crystal, symmetry, system, experimental value, functional, result
cubic strontium titanate, #221, -1% (111) biaxial strain, "unstrained SrTiO3 (cubic perovskite, Pm-3m): smallest direct gap 3.77 eV (single crystal, 300 K, spectroscopic ellipsometry)", r²SCAN, calculated smallest direct gap 2.760 eV
SrPbHf2O6, #225, -, -, PBEsol, polycrystalline shear modulus in the Voigt-Reuss-Hill approximation 97.89 GPa; Hill Young's modulus E_H 248.3 GPa; elastic constant C11 364.7 GPa; elastic constant C12 85.49 GPa; elastic constant C44 76.94 GPa